optB88-vdW gives the S_N defect (next to 1 Cr, 1 Ti and 4 W) in Cr₂N₂TiW (P4mm) (sublattice concentration 1/8) (remark: doubtful: it includes the strain energy of another functional's geometry) an energy of substitution of 3.80 eV.
PBEsol predicts that the (110) surface of Cr2FeAl (F-43m) (4.0 Å film) (remark: doubtful) has a calculated band gap Eg of 0.00 eV.
r²SCAN+rVV10 gives Br₃Ir (C2/m) a cell volume per atom of 26.2 Å³ per atom. Experiment gives it a volume of 25.96 Å³/atom (diffraction).
HSE06 gives the (001) TiSi2-type Al₂Ru surface (thickness t = 4.4 Å) an electron work function of 4.44 eV.
HISS predicts that CoCuO₃ (R3̄) has a calculated band gap Eg of 0.00 eV.
r2SCAN predicts that SeTe₅W₂ (P1) (remark: doubtful: it includes the strain energy of another functional's geometry) has a ΔEf of 0.03 eV/atom.
mBEEF predicts that a neutral In vacancy (site 2 of 2) in Ag15In4Bi (P4/mmm) (40-atom cell, from the pure elements) (remark: doubtful: it includes the strain energy of another functional's geometry) has a ΔEf of 0.71 eV.
PBEsol predicts that AgCdSc₄ (Cmmm) has a cell volume per atom of 21.6 Å³ per atom.
r²SCAN+D3(BJ) gives SeTa₃Te₅ (Cm) a ΔEf of -0.50 eV/atom.
r²SCAN+D3(BJ) gives a sheet of PVS4 (C2/m) (1 layer) (remark: doubtful) a valence band maximum below the vacuum level of 5.77 eV.
HSE06 predicts that a neutral O vacancy (site 1 of 2) in RbCO2 (Pbam) (32-atom cell, from the pure elements) has a ΔEf of 5.21 eV.
SevenNet-0+D3(BJ) (machine-learned potential) predicts that the neutral Vac_O defect (site 3 of 8) in CaO₁₂Sn₄Sr₃ (Pm) (pure-element reservoirs, 40-atom supercell) has a ΔEf of 4.64 eV.
r2SCAN predicts that a neutral O vacancy (5-fold site) in Sr2ScSbO6 (C2/m) (30-atom cell) has a maximum atomic displacement in the host lattice of 0.244 Å.
BEEF-vdW predicts that AgAl₄Co₂Ni (Cmmm) has a DOS within ~0.2 eV of EF of 0.489 states/eV per atom.
PBEsol gives the neutral Vac_Zn defect (next to 6 Pt, 2 Rh and 4 Zn) in Pt₅RhZn₆ (P2/m) (pure-element reservoirs, 24-atom supercell) a ΔEf of 2.31 eV.
MACE-MPA-0 (machine-learned potential) predicts that the Cd_Ag defect in AgPd₃Ti₂ (P4mm) (sublattice concentration 1/4) has an energy of substitution of -0.06 eV.
vdW-DF-cx gives Ca₅Li (P1̄) a calculated band gap Eg of 0.00 eV.
mBEEF gives Ti2B (C2/m) a DOS within ~0.4 eV of EF of 0.701 states/eV per atom.
r²SCAN+SOC predicts that the neutral Vac_Pd defect (next to 2 Mg, 8 Pd and 2 Pt) in Mg₂Pd₈Pt₃ (P1̄) (pure-element reservoirs, 26-atom supercell) (remark: doubtful: it includes the strain energy of another functional's geometry) has a ΔEf of 1.20 eV.
HSE06 gives the (110) Co₂GeRuSi₂ surface (P4mm) (thickness t = 6.1 Å) a calculated band gap Eg of 0.00 eV.
PBEsol+SOC predicts that the neutral Vac_In defect (site 3 of 4) in AlIn₄N₆Sc (C2) (36-atom host supercell) has a total spin moment ms of the cell of 3 Bohr magnetons, a highest spin moment of any atom of 0.501 Bohr magnetons and a largest single-atom μ_orb (magnitude) of 0.001 Bohr magnetons.
optPBE-vdW gives the Rh_Zn defect in B4 OZn (sublattice concentration 1/18) an energy of substitution of 4.15 eV.
r²SCAN0 predicts that the Zr_Ti defect (6-fold site) in O₂Ti-B (sublattice concentration 1/12) has a calculated maximum bandgap in the neighbourhood of the Fermi energy of 5.631 eV and a calculated HOMO-LUMO gap of 5.631 eV. Experiment gives O2Ti (O2Ti (B), C2/m) a band gap of 3.0 eV (n-type).
HSE06 gives the (110) PtTa₅ surface (C2/m) (thickness t = 9.5 Å) an electron work function of 3.66 eV.